HfSnS4 (P3m1), -1% biaxial strain in the (0001) plane / PBE0 / theoretical min. direct gap 3.330 eV
β-FeB (Pnma), spins alternating (010) planes / PBE / mean density of states in a window of roughly ±0.2 eV centred on EF 0.833 states/eV per atom / largest on-site spin moment 1.117 μB / energy relative to the ferromagnetically initialized state 57.57 meV per Fe atom [measured: FeB (Pnma): ordered moment 1.1 μB (for Fe, 4 K, magnetisation)]
trigonal IrCu2 intermetallic (P-3m1) / PBEsol / mean density of states in a window of roughly ±0.2 eV centred on EF 0.664 states/eV per atom / avg. Fermi velocity vF 4.475 10⁵ m/s
rhombohedral sodium bismuth sulfide (NaBiS2) (R-3m), -1.6% equibiaxial strain in (0001) / LDA / theoretical min. direct gap 1.605 eV [measured: NaBiS2 (alloy, Fm-3m): band gap 1.4 eV (nanostructure, optical absorption)]
monoclinic GeSiN2O (Cm), -0.5% equibiaxial strain in (001) / MACE-MPA-0 (machine-learned potential) / strain energy per atom 0.595 meV per atom / average in-plane normal stress (+ tensile, − compressive) -1.454 GPa
monoclinic gallium aluminum selenide (GaAlSe3) (C2/m) / PET-OMat-S (machine-learned potential) / E_f -0.6 eV/atom
rhombohedral cobalt nickel silicide (Co2Ni3Si10) (R-3m), -1.6% equibiaxial strain in (0001) / PBEsol / mean density of states in a window of roughly ±0.4 eV centred on EF 0.207 states/eV per atom / strain energy per atom 7.464 meV per atom / average in-plane normal stress (+ tensile, − compressive) -6.084 GPa
rhombohedral calcium iron hafnium oxide (CaFe2HfO6) (R32), under 1.5 GPa pressure / PBE / net magnetization 0.6 μB/atom
tetragonal Ca2CoAg intermetallic (P4/mmm), +2% biaxial (001) strain at constant perpendicular cell length / revPBE / mean density of states in a window of roughly ±0.2 eV centred on EF 1.183 states/eV per atom / avg. Fermi velocity vF 2.191 10⁵ m/s / spin polarization P close to the Fermi level -67.98 % / largest on-site spin moment 1.351 μB / strain energy per atom 5.893 meV per atom / average in-plane normal stress (+ tensile, − compressive) 1.646 GPa
rhombohedral lanthanum scandium oxide (La3ScO6) (R3), +1.6% biaxial (0001) strain at constant perpendicular cell length / PBEsol / strain energy per atom 7.161 meV per atom / average in-plane normal stress (+ tensile, − compressive) 4.343 GPa
monoclinic TaSbO5 (P2/m), +2.4% biaxial (001) strain at constant perpendicular cell length / PBEsol (remark: doubtful: the gap is so narrow that the bands may be inverted) / average electron effective mass 0.25 m₀
trigonal InGaPSb (P3m1) / PBEsol / minimum optical phonon frequency ω_min at the Γ point (imaginary modes negative) 41.72 cm⁻¹
PbSnCSe (P3m1) / rev-vdW-DF2 / crystal density 6.881 g/cm^3 / average distance from each atom to its closest neighbor 2.478 angstrom / a-axis length 3.703 angstrom / cell length c 8.470 angstrom / average nearest-neighbor distance at the 4-coordinate Se site 2.833 angstrom
monoclinic tungsten molybdenum nitride (W3Mo5N8) (Pm) / PET-OMat-S (machine-learned potential) / E_f -0.4 eV/atom
Ta5HfC3Si3 (Cm), -1% biaxial strain in the (001) plane / PBEsol / mean density of states in a window of roughly ±0.4 eV centred on EF 0.403 states/eV per atom / strain energy per atom 3.163 meV per atom / average in-plane normal stress (+ tensile, − compressive) -3.744 GPa
InAl3O6 (Cm), on the lattice of InGa3O6 / PBEsol / theoretical min. direct gap 2.707 eV